{"formula": "rocksalt tin monotelluride", "case": "-3% isotropic strain within the (001) plane", "xc": "PBEsol", "remark": "without LO-TO splitting", "highest Γ-point phonon frequency [cm-1]": 72, "experiment": "unstrained SnTe (rock salt, Fm-3m): zone-centre TO phonon 3.2 meV (4 K)"}
{"formula": "C", "case": "sheet", "xc": "CHGNet 0.3.0 (machine-learned potential)", "remark": "without LO-TO splitting", "highest Γ-point phonon frequency [cm-1]": 1229}
{"formula": "orthorhombic In2NAs", "sg": "Pmn21, #31", "case": "+3.6% biaxial (001) strain at constant perpendicular cell length", "xc": "PBE", "remark": "without LO-TO splitting", "highest Γ-point phonon frequency [cm-1]": 426}
{"formula": "cubic V2W", "sg": "Fd-3m, #227", "xc": "PBE", "remark": "without LO-TO splitting", "highest Γ-point phonon frequency [cm-1]": 447}
{"formula": "monoclinic ordered PtS0.5Se0.5Te", "sg": "Pm, #6", "xc": "optB88-vdW", "remark": "without LO-TO splitting", "highest Γ-point phonon frequency [cm-1]": 259}
{"formula": "monoclinic BiCsO2", "sg": "C2/c, #15", "xc": "AM05", "remark": "without LO-TO splitting", "highest Γ-point phonon frequency [cm-1]": 527}
{"formula": "PtCu3Al4", "sg": "P4/mmm", "xc": "PET-MAD-S 1.6 (machine-learned potential)", "remark": "without LO-TO splitting", "highest Γ-point phonon frequency [cm-1]": 374}
{"formula": "tetragonal Hf2SrSnO6", "sg": "P4/mmm, #123", "xc": "SevenNet-0 (machine-learned potential)", "remark": "without LO-TO splitting", "highest Γ-point phonon frequency [cm-1]": 812}
{"formula": "ScB2N3", "sg": "P3m1", "xc": "PBEsol", "remark": "without LO-TO splitting", "highest Γ-point phonon frequency [cm-1]": 1137}
{"formula": "SnGe", "sg": "F-43m", "xc": "revPBE", "remark": "without LO-TO splitting", "highest Γ-point phonon frequency [cm-1]": 214}
{"formula": "H2Mg2SiO5", "sg": "Imm2", "xc": "MACE-MPA-0 (machine-learned potential)", "remark": "without LO-TO splitting", "highest Γ-point phonon frequency [cm-1]": 3595}
{"formula": "CsCl-type LaAg", "sg": "Pm-3m, #221", "case": "+2% isotropic strain within the (001) plane", "xc": "PET-MAD-S 1.6 (machine-learned potential)", "remark": "without LO-TO splitting", "highest Γ-point phonon frequency [cm-1]": 91}
{"formula": "tetragonal perovskite rubidium tantalate", "xc": "PBE", "remark": "without LO-TO splitting", "highest Γ-point phonon frequency [cm-1]": 600}
{"formula": "MgZn5O6", "sg": "R3", "xc": "rigid-ion Morse (force field)", "remark": "without LO-TO splitting", "highest Γ-point phonon frequency [cm-1]": 653}
{"formula": "rhombohedral Mg2PCl", "sg": "R3m, #160", "xc": "PBE+D3(BJ)", "remark": "without LO-TO splitting", "highest Γ-point phonon frequency [cm-1]": 400}
{"formula": "cubic calcium difluoride (CaF2)", "sg": "Fm-3m, #225", "case": "+2% isotropic strain within the (001) plane", "xc": "SevenNet-0+D3(BJ) (machine-learned potential)", "remark": "without LO-TO splitting", "highest Γ-point phonon frequency [cm-1]": 310, "experiment": "unstrained CaF2 (fluorite, Fm-3m): highest zone-centre phonon 320 cm⁻¹ (Raman spectroscopy)"}
{"formula": "Zr2PtNi", "sg": "P4/mmm", "xc": "EAM (force field)", "remark": "doubtful: it relaxed to a cell whose proportions differ from the given one's by over 8%; without LO-TO splitting", "highest Γ-point phonon frequency [cm-1]": 210}
{"formula": "tetragonal NbLaSr2O6", "sg": "P4/mmm, #123", "xc": "SevenNet-l3i5 (machine-learned potential)", "remark": "without LO-TO splitting", "highest Γ-point phonon frequency [cm-1]": 750}
{"formula": "YSc4GaN6", "sg": "P4mm", "xc": "PET-OMat-S (machine-learned potential)", "remark": "without LO-TO splitting", "highest Γ-point phonon frequency [cm-1]": 612}
{"formula": "orthorhombic ordered AlP0.8As0.2", "sg": "Imm2, #44", "case": "ε_[100] = -3%, uniaxial", "xc": "PBEsol", "remark": "without LO-TO splitting", "highest Γ-point phonon frequency [cm-1]": 449}
{"formula": "hexagonal ordered Mo0.5W0.5S2", "sg": "P-6m2, #187", "case": "+0.5% isotropic strain within the (0001) plane", "xc": "GFN1-xTB (tight binding)", "remark": "doubtful: it relaxed to a cell whose proportions differ from the given one's by over 8%; without LO-TO splitting", "highest Γ-point phonon frequency [cm-1]": 442}
{"formula": "gallium monosulfide (GaS)", "case": "nanosheet, strained +2.4% along both in-plane axes", "xc": "r2SCAN+SOC", "remark": "without LO-TO splitting", "highest Γ-point phonon frequency [cm-1]": 348}
{"formula": "trigonal AlGa2P2As", "sg": "P3m1, #156", "xc": "PET-OMat-S (machine-learned potential)", "remark": "without LO-TO splitting", "highest Γ-point phonon frequency [cm-1]": 424}
{"formula": "trigonal VSiCSn", "sg": "P3m1, #156", "xc": "SevenNet-l3i5 (machine-learned potential)", "remark": "without LO-TO splitting", "highest Γ-point phonon frequency [cm-1]": 900}
{"formula": "rhombohedral LiNiMn2Sb2", "sg": "R3m, #160", "xc": "PET-OMat-S (machine-learned potential)", "remark": "without LO-TO splitting", "highest Γ-point phonon frequency [cm-1]": 462}
{"formula": "trigonal ordered Ta0.5Nb0.5N", "sg": "P3m1, #156", "xc": "PET-OMat-S (machine-learned potential)", "remark": "without LO-TO splitting", "highest Γ-point phonon frequency [cm-1]": 663}
{"formula": "orthorhombic ordered Si0.5Ge0.25Sn0.25", "sg": "Pmm2, #25", "case": "+3% isotropic strain within the (001) plane", "xc": "PBEsol", "remark": "without LO-TO splitting", "highest Γ-point phonon frequency [cm-1]": 418}
{"formula": "CoPt2Ni", "sg": "P3m1", "xc": "EAM (force field)", "remark": "without LO-TO splitting", "highest Γ-point phonon frequency [cm-1]": 295}
{"formula": "Sn2GeSi", "sg": "P-4m2", "xc": "PET-OMat-S (machine-learned potential)", "remark": "without LO-TO splitting", "highest Γ-point phonon frequency [cm-1]": 322}
{"formula": "RbCd4P3", "sg": "R-3m", "case": "on the lattice of KCd4P3", "xc": "PET-OMat-S (machine-learned potential)", "remark": "without LO-TO splitting", "highest Γ-point phonon frequency [cm-1]": 273}
{"formula": "hexagonal ZrWSe4", "sg": "P-6m2, #187", "xc": "optB88-vdW", "remark": "without LO-TO splitting", "highest Γ-point phonon frequency [cm-1]": 280}
{"formula": "tetragonal AlRu2Nb", "sg": "P4/mmm, #123", "case": "shear strain of +4.5% between the [110] and [001] directions", "xc": "PET-OMAD-S (machine-learned potential)", "remark": "without LO-TO splitting", "highest Γ-point phonon frequency [cm-1]": 381}